DFT results

crystal, symmetry, case, functional, result, experiment
Zn(OH)2·H2O, No. 9, -, DFT-r2SCAN, hydrostatic piezoelectric coefficient dh 6.2 pC/N; largest shear component of the piezoelectric tensor dij 12.4 pC/N; k²_max (thickness-shear mode) 5.4 %, -
ScSiTe, No. 129, -, r²SCAN+D4, B0 67 GPa, -
PdNi3Si4, No. 6, -, DFT-r2SCAN, density 6.48 g cm⁻³; decomposition energy ΔEd (compound minus competing phases) 33 meV atom⁻¹; atomization energy per atom 5.05 eV per atom; DOS at EF 0.26 per eV per atom, -
InZnCdOF5, No. 35, -, r²SCAN+rVV10, electron DOS mass 0.38 m0; hole DOS mass 4.65 m0; minimum CB to CB+1 separation ΔE_min around the CBM 2.14 eV; smallest principal value of the conduction-band effective mass tensor 0.34 m0; largest principal value of the conduction-band effective mass tensor 0.43 m0; splitting between the spin-up and spin-down conduction band minima 0.00 eV, -
La6OsTe2, P-62m, -, r²SCAN+rVV10, maximum magnetic moment on an individual atom 0.15 μ_B; volume magnetization μ0M 0.00 T; magnitude of the spin polarisation P at the Fermi energy 17 %; energy by which FM order is favored over the best competing order 11 meV per magnetic atom, -
Be2CuBSe4, No. 121, temperature: 300, DFT-HSE06, "BTE-calculated κ_latt in the direction of easiest heat flow at 300 K (DFT-HSE06) 18.78 W/(m·K); HSE06-BTE average κ_lat at 300 K with no isotope scattering 20.04 W/(m·K); τ_4ph⁻¹/τ_tot⁻¹ for heat-carrying phonons at T = 300 K (HSE06, Boltzmann equation) 8.1 %; Λ at κ_cum/κL = 0.5 (HSE06 phonon BTE, 300 K) 183.3 nm; 300 K lattice thermal conductivity (LTC) along a from the Peierls–Boltzmann equation using HSE06 18.08 W/(m·K); lattice thermal conductivity along the b axis at 300 K from the Boltzmann transport equation with HSE06 18.08 W/(m·K)", -
SnTiF6, No. 5, (100) surface, DFT-PBEsol, ionization energy 7.46 eV, -
AuI, No. 129, -, optB86b-vdW, volume per atom 29.1 Å3/atom, AuI (P42/ncm): volume = 32.48 Å³/atom (diffraction)
cubic pyrochlore Nb2Cd2O7, -, -, DFT-r2SCAN, density 6.19 g cm⁻³; decomposition energy ΔEd (compound minus competing phases) 13 meV atom⁻¹; atomization energy per atom 5.52 eV per atom, density = 6.2 g/cm³ (cubic)
CsNa2Be6B5O15, No. 5, -, DFT-r2SCAN, density 2.70 g cm⁻³; decomposition energy ΔEd (compound minus competing phases) 7 meV atom⁻¹; atomization energy per atom 6.13 eV per atom, -
CdV4O9, P4/n, temperature: 300, "Boltzmann equation in PET-OMat, on a structure that the potential relaxed and DFT didn't", "wave-like tunneling fraction of κL at 300 K from the Boltzmann transport equation with a machine learning potential 16.48 %; four-phonon scattering fraction for heat-carrying phonons at 300 K (BTE, MLIP) 10.3 %; phonon mean free path at 50% cumulative lattice thermal conductivity at 300 K (BTE, machine-learning potential) 8.3 nm; BTE-calculated a-axis lattice thermal conductivity κL at T = 300 K using a machine learning potential (MLP) 2.94 W/(m·K); bb component of the lattice thermal conductivity tensor at 300 K (BTE with MLIP force constants) 2.94 W/(m·K); MLIP-based BTE lattice thermal conductivity along c at 300 K 1.83 W/(m·K)", -
Sc3Ca4N5, No. 164, -, DFT-r2SCAN, formation enthalpy -1.45 eV per atom, -
Mg2PN3, Cmc21, -, DFT-HSE06, calculated Eg^dir 5.78 eV, -
GaZn2AgTe4, No. 121, (102) surface, DFT-r2SCAN, surface formation energy 0.31 J/m^2, -
FeMn4As4, No. 87, (310) surface, DFT-r2SCAN, work function 4.56 eV, -
Bi4Rb4O11F, No. 123, -, r²SCAN+rVV10, formation enthalpy -1.42 eV per atom, -